Calculations on InGeCrF6 in P3 (+1.5% uniaxial strain along [11-20]) with rVV10 (remark: without LO-TO splitting) yield a highest zone-center phonon of 533 cm⁻¹. Calculations on BeCd4S2Se3 in #160 with r²SCAN yield a formation energy of -0.73 eV per atom. Calculations on BrCa2H2I in #99 with PBEsol yield a bulk modulus of 20 GPa. Calculations on Ge2P6SiZn3 in #5 with vdW-DF3-opt2 yield an energy of mixing from ZnGeP2 and ZnSiP2 in the P-4m2 structure of 0.025 meV/atom. As measured, Ag2S4SiZn (monoclinic, Pc) has a band gap of 3.28 eV (direct). Calculations on Ag2S4SiZn in #82 with HSE06 yield a theoretical smallest direct gap of 2.995 eV and a hole mass (harmonic mean over directions) of 0.917 m_e. Experiment gives Pt (Fm-3m) a resistivity of 10 μΩ cm (bulk). Calculations on Pt with PBEsol yield a phonon-limited resistivity at 300 K of 7.8 μΩ cm. Calculations on LuOs2Si2 in #139 with PET-OMAD-S (machine-learned potential) yield an elastic Debye temperature of 308.1 K. With MACE-MPA-0 (machine-learned potential), we obtain for AlCa2In3O8 in #6 a shear modulus (Hill average) of 34.25 GPa, a Young's modulus (Hill average) of 93.43 GPa, a highest zone-centre vibration of the computed cell of 631.0 cm⁻¹, a Poisson's ratio (Hill average) of 0.364, a longitudinal speed of sound in a polycrystal of 5.609 km/s and a transverse speed of sound in a polycrystal of 2.595 km/s. With PBEsol, we obtain for Al3AsInN2P in #1 a highest zone-centre vibration of the computed cell of 638.7 cm⁻¹ and an energy of mixing from In4N2PAs and Al4N2PAs in the I-4 structure of -3.655 meV/atom. With PBEsol, we obtain for BBiSi2 in #122 (remark: without LO-TO splitting) a highest zone-center phonon of 694 cm⁻¹. With PET-MAD-S 1.6 (machine-learned potential), we obtain for SSe2Sr3 in #164 (+1% [1-100] uniaxial strain, lateral dimensions fixed) a lowest optical phonon at the zone centre (negative if imaginary) of 76.55 cm⁻¹. With HSE06+D3(BJ), we obtain for MoNbS6V in #8 (biaxially strained by -2% in the (001) plane) a density of states within about 0.2 eV of the Fermi level of 0.048 states/eV per atom, an energy relative to the unstrained cell of 12.97 meV/atom and a mean in-plane stress, positive in tension of -6.461 GPa. Calculations on PdNiAuSn in I-4m2 with HSEsol yield a theoretical band gap of 0.00 eV. Calculations on hexagonal BaBr2 in #189 (uniaxially strained by +1.5% along [1-100]) with PET-OMat-S+D3(BJ) (machine-learned potential) yield an energy relative to the unstrained cell of 0.679 meV/atom and a uniaxial stress, positive in tension of 0.432 GPa. With r²SCAN, we obtain for Fe2NiRe in #123 (at a pressure of 2.5 GPa) (remark: without LO-TO splitting) a highest zone-center phonon of 280 cm⁻¹. With HISS, we obtain for Al2AsIn2PSb2 in #8 (uniaxially strained by -0.5% along [100]) a theoretical band gap of 0.81 eV. With PET-MAD-S 1.6 (machine-learned potential), we obtain for Ga3Al3N5As in P3m1 a bulk modulus of 158 GPa. Calculations on LaYMo2N6 in Amm2 (-0.75% biaxial strain in the (010) plane) with r²SCAN yield a longest distance from Y to its first shell of neighbours of 2.494 Å and a strain normal to the (010) plane of 0.598 %. With LDA, we obtain for AlIn3O6 in #148 (remark: doubtful: it includes the strain energy of another functional's geometry) a formation energy of -2.31 eV per atom. Calculations on AsS2Sc in #1 with PET-MAD-S 1.6 (machine-learned potential) yield a lowest optical phonon at the zone centre (negative if imaginary) of 69.73 cm⁻¹. With HSE06, we obtain for C2NbV2 in #166 (remark: without LO-TO splitting) a highest zone-center phonon of 658 cm⁻¹. Experiment gives AsB (F-43m) a volume of 13.63 Å³/atom (diffraction). With r²SCAN+D3(BJ)-ATM, we obtain for zinc-blende AsB a volume of 13.6 Å³ per atom. In the lab, CdTe (F-43m) shows a highest zone-centre phonon of 141 cm⁻¹ (Raman scattering). Calculations on cinnabar CdTe with LDA (remark: without LO-TO splitting) yield a highest zone-center phonon of 177 cm⁻¹. Calculations on Ag3Au3H4F2 in Cm with LDA yield a formation energy of -0.24 eV per atom. With HSE06, we obtain for GeO4V in #82 a formation energy of -2.08 eV per atom. With optB86b-vdW, we obtain for AlSbSe3 in #160 (remark: without LO-TO splitting) a highest zone-center phonon of 317 cm⁻¹. With mBEEF, we obtain for STaTe in #216 a volume of 24.6 Å³ per atom. With vdW-DF-C09, we obtain for Cd2HgS4Zn in #160 (uniaxially strained by +3% along [1-100]) a volume of 24.0 Å³ per atom. In experiments on O2Si (P42/mnm), the highest zone-centre phonon is 966.2 cm⁻¹ (Raman). With PBEsol, we obtain for rutile-type O2Si (remark: without LO-TO splitting) a highest zone-center phonon of 927 cm⁻¹. Calculations on CoNi2Pd in #123 with r²SCAN+rVV10 yield a density of states within about 0.2 eV of the Fermi level of 1.036 states/eV per atom, a mean Fermi velocity of 3.232 10⁵ m/s, a spin polarisation near the Fermi level of -72.69 % and a largest spin moment on one atom of 2.122 μB. Calculations on Cd3MgSe2Te2 in #38 with HSE12 yield an elastic Debye temperature of 185.4 K. Calculations on AuZn4Zr in #191 (biaxially strained by +0.8% in the (11-20) plane) with HSE12s+SOC yield a density of states within about 0.2 eV of the Fermi level of 0.371 states/eV per atom.